First-principles data

When CdTe (F-43m) at ambient pressure is measured, the volume is 34.01 Å³/atom (diffraction).
Q: What does SevenNet-0 (machine-learned potential) give for zinc-blende cadmium(II) telluride (F4̄3m) (2 GPa)?
A: The volume is 34.6 Å³/atom.